Computed values

According to r2SCAN, Ge3SiO8 in C2/m has a bulk modulus K of 266 GPa.

According to spin-polarised G0W0 from HSE06 (with r2SCAN+U's spin-orbit coupling added), LaMnAsTe in Pmmn (start: HSE06) has a HSE06+G0W0 band gap with spin-orbit coupling of 0.80 eV, a CBM spin splitting (G0W0+SOC, HSE06 starting point) of 0.00 eV and an onset of unoccupied d states measured from E_C (G0W0+SOC, HSE06 starting point) of 1.04 eV.

According to r2SCAN+rVV10, Zn2Al2PN5 in Cmc21 has a ρ of 4.56 g/cm³, a formation energy with respect to competing phases of 23 meV atom⁻¹ and a cohesive energy per atom of 4.85 eV/atom.

According to PBEsol+DMFT at 600 K with J = 0 eV and a fixed double counting, paramagnetic, the Co-Ni compound Co2Ni in Fd-3m (j: 0.0, double counting: fixed, bands: pbesol, kelvin: 600) has a DMFT spectral gap in the paramagnetic state of 0.0 eV, a m*/m_band (DMFT) of 1.88, a Sommerfeld parameter γ per f.u. in dynamical mean-field theory (DMFT) of 63.6 mJ/(mol K²), a largest long-lived local moment of the paramagnet along a single axis from dynamical mean-field theory of 0.39 μ_B and a largest single-axis instantaneous local moment from dynamical mean-field theory of 1.32 μ_B.

According to r2SCAN, FePd2Sb2 in P-6m2 has an average volume per atom of 18.4 Å^3/atom.

According to r2SCAN, the hafnium germanide Hf6Ge in Pbcm has an average volume per atom of 21.6 Å^3/atom.

At the r2SCAN level, the potassium copper hafnium sulfide KCuHfS3 in Cmcm shows a ρ of 4.89 g/cm³, a formation energy with respect to competing phases of -74 meV atom⁻¹ and a cohesive energy per atom of 4.81 eV/atom.

According to r2SCAN, perovskite-type RbNbO3 in Amm2 has a modulus of rigidity of 41 GPa and a Young's modulus of 108 GPa.

According to r2SCAN, the vanadium molybdenum nitride VMo4N6 in P6322 has a formation energy from the elements of -0.65 eV/atom.

At the HSE06 level, the calcium niobium oxide Ca3NbO5 in C2/m shows a net magnetic moment μ of 0.00 Bohr magnetons per atom.

According to PBEsol, the technetium manganese carbide TcMn2C in Pnma has a modulus of rigidity of 96 GPa and a Young's modulus of 262 GPa.

At the r2SCAN+rVV10 level, Pt2F7 in C2/c shows a theoretical E_gap of 0.12 eV.

According to r2SCAN, the Hf-Fe-Rh-Sn compound Hf3Fe2Rh3Sn3 in Imm2 has a net magnetic moment μ of 0.00 Bohr magnetons per atom.

According to r2SCAN, Ta2OsSi in I-4 (no spin) has an average volume per atom of 15.7 Å^3/atom.

At the AFQMC on cohesion (with the RPA's size correction) level, the francium mercury oxide Fr2HgO2 in I4/mmm shows an AFQMC cohesive energy of 2.60 eV/atom and a relative correlation contribution to the cohesive energy of 67 %.

At the derived from the RPA on the volume (on r2SCAN's orbitals) level, the bismuth indium oxide BiInO3 in R3c shows a theoretical density from the RPA equilibrium volume of 8.59 g/cm³.

At the r2SCAN+U level, Al2RuVO6 in P63/mmc shows a theoretical E_gap of 0.00 eV.

At the r2SCAN level, ordered In0.5Ga1.5O3 in Cm shows a ρ of 5.97 g/cm³, a formation energy with respect to competing phases of 96 meV atom⁻¹ and a cohesive energy per atom of 4.73 eV/atom.

At the r2SCAN+DMFT at 600 K with a fixed double counting level, the calcium nickel rhodium boride Ca2NiRh5B2 in P4/mbm (double counting: fixed, bands: r2scan, kelvin: 600) shows a proportion of states on the magnetic ions at the poorer edge of the DMFT band gap, defined as 0 if the gap is absent or set by a broad band of 0.00 %.

At the r2SCAN level, CaSiO2 in P21 shows a theoretical smallest valence-to-conduction band separation at the same k-point of 0.82 eV.

According to r2SCAN, Ca2La2NiTi2N6 in I4/mmm has a bulk modulus K of 132 GPa.

At the r2SCAN level, MnTiN2 in Pna21 shows a formation energy from the elements of -1.22 eV/atom.

At the r2SCAN level, Zn2N in P-3 shows a formation energy from the elements of 0.06 eV/atom.

According to r2SCAN+U+rVV10, the nickel zirconium tin oxide NiZrSnO6 in P321 has a ρ of 6.14 g/cm³ and a formation energy with respect to competing phases of 136 meV atom⁻¹.

At the r2SCAN+rVV10 level, Ga2Se2S in Cc shows a net magnetic moment μ of 0.00 Bohr magnetons per atom.

At the r2SCAN level, the zirconium oxide Zr3O2 in P6122 shows an average volume per atom of 15.1 Å^3/atom.

According to r2SCAN+U, LiCrO2 in P-3m1 has an average volume per atom of 8.9 Å^3/atom. When LiCrO2 (R-3m) is measured, the volume is 8.76 Å³/atom (diffraction).

According to r2SCAN, the Zr-Zn-Sn compound Zr2Zn2Sn in P4/m has a net magnetic moment μ of 0.00 Bohr magnetons per atom.

According to r2SCAN+rVV10, Sb2SiS5 in P21/c has a ρ of 3.33 g/cm³, a formation energy with respect to competing phases of 41 meV atom⁻¹ and a cohesive energy per atom of 3.66 eV/atom.

At the r2SCAN level, the calcium zinc tin nitride CaZnSnN2 in R-3m (remark: the magnetic order is undecided) shows a highest magnetic moment on any atom of 0.21 μ_B, a saturation magnetisation μ_0M_s of 0.00 T, an unsigned degree of spin polarisation at E_F of 0.00 % and an energy gain of the FM state over the most stable alternative spin configuration of 0.0 meV per magnetic atom.

According to r2SCAN+rVV10, the magnesium phosphide Mg3P2 in P-3m1 has a ρ of 2.32 g/cm³ and a cohesive energy per atom of 3.29 eV/atom. As measured, Mg3P2 (Ia-3) has a density of 2.055 g/cm³.

According to r2SCAN, ordered AgGa0.5Al0.5O2 in Pnnm has a formation energy from the elements of -1.80 eV/atom.